Computed values

Q: What does r2SCAN+U give for BCoMnO5 (No. 14)?
A: The formation energy per atom is -1.84 eV atom⁻¹.

Task: estimate the r2SCAN result for the silver iridium tungsten oxide Ag2IrWO6 (No. 2).
Answer: formation energy per atom -1.22 eV atom⁻¹

Q: What does G0W0@HSE06 with spin-orbit coupling give for intermetallic BaSr2Pb2Sn4 (No. 12) (start: HSE06)?
A: The classification margin from one-shot GW is 0.99 eV, the E_inv (G0W0, negative for inverted bands) is -1.12 eV and the persistent inversion energy in the single-shot GW approximation is -0.99 eV.

Task: estimate the r2SCAN result for B3BiSc4 (No. 187) (remark: the magnetic order is undecided).
Answer: net magnetic moment μ 0.01 μB per atom

Q: What does r2SCAN+rVV10 give for the indium tin sulfide In2SnS5 (No. 2)?
A: The D_calc is 4.41 g/cm^3 and the cohesion energy is 3.62 eV atom⁻¹.

Q: What does r2SCAN give for Cd3Co4LiMn8S16 (No. 115)?
A: The D_calc is 3.78 g/cm^3, the formation energy ΔEcp relative to the most competing phases is 30 meV/atom, the cohesion energy is 3.91 eV atom⁻¹ and the Fermi-level density of states is 0.19 per eV per atom.

Task: estimate the r2SCAN result for the (010) intermetallic VMo surface (No. 74).
Answer: WF 4.63 eV

Q: What does r2SCAN give for the sodium calcium niobium sulfide NaCa2Nb4S14 (No. 2) (no spin)?
A: The computed electronic band gap is 0.00 eV.

Experimentally, HfTiO4 (orthorhombic alpha-PbO2 type, disordered, Pbcn) has a formation enthalpy of -2034 kJ/mol (powder, 298 K, oxide-melt solution calorimetry with tabulated oxide enthalpies).
Q: What does r2SCAN give for ordered Hf0.5Ti0.5O2 (No. 109) (no spin)?
A: The formation energy per atom is -3.51 eV atom⁻¹.

Task: estimate the r2SCAN result for Ag3Ge5P6 (I-43m).
Answer: D_calc 5.21 g/cm^3, formation energy ΔEcp relative to the most competing phases -13 meV/atom and cohesion energy 3.50 eV atom⁻¹

Q: What does r2SCAN give for intermetallic MgWRh2 (No. 123)?
A: The volume per atom is 14.8 Å³ per atom.

Task: estimate the r2SCAN result for the copper niobium oxide Cu2NbO3 (No. 1).
Answer: net magnetic moment μ 0.00 μB per atom

Task: estimate the PBEsol+DMFT at 600 K with a fixed double counting result for the manganese iron phosphide MnFe2P3 (No. 62) (double counting: fixed, bands: pbesol, kelvin: 600).
Answer: relative DMFT spectral weight of the magnetic ions at the poorer gap edge (taken as 0 for no gap or a gap set by a wide band) 0.00 %

Q: What does r2SCAN give for the vanadium sulfide V5S8 (No. 12)?
A: The shear modulus is 51 GPa and the E is 124 GPa.

Task: estimate the r2SCAN+U result for ordered CoIn0.5Al0.5O3 (No. 193).
Answer: formation energy per atom -1.76 eV atom⁻¹

Task: estimate the PBEsol result for the magnesium scandium sulfide MgSc2S4 (No. 12).
Answer: formation energy per atom -1.81 eV atom⁻¹